Simulation summary

compound & symmetry & case & theory & remark & compression modulus [GPa] & observed \\
\hline
LiAuO & I4/mmm & - & PBE+D3 & - & 80 & - \\
NiNbSi & F4̄3m, no. 216 & - & DFT-LDA & - & 209 & - \\
Ti₂PbCaO₆ & Pmm2, no. 25 & - & SevenNet-l3i5 (machine-learned potential) & - & 66 & - \\
Ga₆N₅P & Cm, no. 8 & - & GFN1-xTB (tight binding) & - & 86 & - \\
ordered In₀.₅Ga₀.₂₅Al₀.₂₅Sb & Cm, no. 8 & - & GGA-PBE & - & 41 & - \\
rhombohedral Bi₂Se₃ & R3̄m, no. 166 & - & r²SCAN+D4 & - & 32 & bulk modulus 53 GPa (rhombohedral tetradymite, 300 K, high-pressure powder XRD) \\
HfTi₄CN₄ & R3m, no. 160 & - & PET-OMat-S (machine-learned potential) & - & 253 & - \\
B₂NAs & P4̄m2, no. 115 & - & GFN1-xTB (tight binding) & - & 219 & - \\
Sn & Fd3̄m, no. 227 & 8 GPa & GGA-PBE & - & 68 & Sn (Fd-3m) at ambient pressure: bulk modulus 42.5 GPa (semiconducting form) \\
GeZrO₄ & R3̄m, no. 166 & - & MACE-MPA-0+D3(BJ) (machine-learned potential) & doubtful: it relaxed to a cell whose proportions differ from the given one's by over 8% & 221 & GeZrO4 (I41/a): bulk modulus 238 GPa \\
Pb2HfTiO6 & P4mm & - & SevenNet-0 (machine-learned potential) & - & 100 & - \\
MoW₂Nb & Pm, no. 6 & - & GGA-PBE & - & 259 & - \\
rock salt InN & - & keeping the HfN lattice & GGA-PBE & - & 265 & unstrained InN (Fm-3m): bulk modulus 170 GPa \\
Ru & Fm-3m & - & GGA-PBEsol & - & 342 & Ru (P63/mmc): bulk modulus 320.8 GPa (298 K, isothermal) \\
antifluorite ReK₂Br₆ & - & - & PET-OMat-S (machine-learned potential) & not the ground state & 11 & - \\
Cd3CoS4 & Amm2 & - & PET-OMat-S (machine-learned potential) & - & 57 & - \\
Sr2CaGa3Sn3H3 & R3 & - & PET-OMat-S+D3(BJ) (machine-learned potential) & - & 46 & - \\
Pd & - & - & GGA-PBE & - & 170 & bulk modulus 184 GPa (fcc) \\
Ru₆WTa & P4/mmm, no. 123 & - & PET-OMat-S (machine-learned potential) & - & 276 & - \\
NiFe₂Co₂ & I4mm, no. 107 & - & MEAM (force field) & - & 190 & - \\
NaCl-type InAs & - & - & PET-OMat-S (machine-learned potential) & - & 64 & bulk modulus 40.6 GPa (6-coordinate, high-pressure phase) \\
Ga12P6As3BiSb2 & P1 & - & PET-OMat-S+D3(BJ) (machine-learned potential) & - & 65 & - \\
Al₃PAs₂ & I4̄m2, no. 119 & keeping the Ga₃PAs₂ lattice & r²SCAN+rVV10 & - & 86 & - \\
ordered W₀.₃₇₅Mo₀.₆₂₅N & Pmm2, no. 25 & Pmm2 site ordering, fraction of unlike pairs = 56% & DFT-LDA & - & 412 & - \\
Ru₃Sb & Pmmn, no. 59 & - & GGA-PBE & - & 224 & - \\
Pb₃SnTe₄ & Pm3̄m, no. 221 & - & r²SCAN & - & 43 & - \\
rock salt HfN & Fm3̄m, no. 225 & - & PW91 & - & 272 & bulk modulus 260 GPa \\
ordered Sn₀.₅Ge₀.₅HfO₄ & Cmm2, no. 35 & - & SevenNet-0+D3(BJ) (machine-learned potential) & - & 199 & - \\
ScPtSb & F-43m & on the lattice of ScNiSb & GGA-PBEsol & - & 226 & - \\
ordered Ca₀.₇₅Sr₀.₂₅ & Pm3̄m, no. 221 & - & MACE-MPA-0 (machine-learned potential) & - & 16 & - \\
rock salt VN & - & keeping the TiN lattice & r²SCAN & doubtful & 172 & VN (Fm-3m): bulk modulus 267.7 GPa (film, from elastic constants measured by line-focus acoustic microscopy) \\
MoTi & Pm3̄m, no. 221 & - & PET-OMat-S (machine-learned potential) & - & 168 & - \\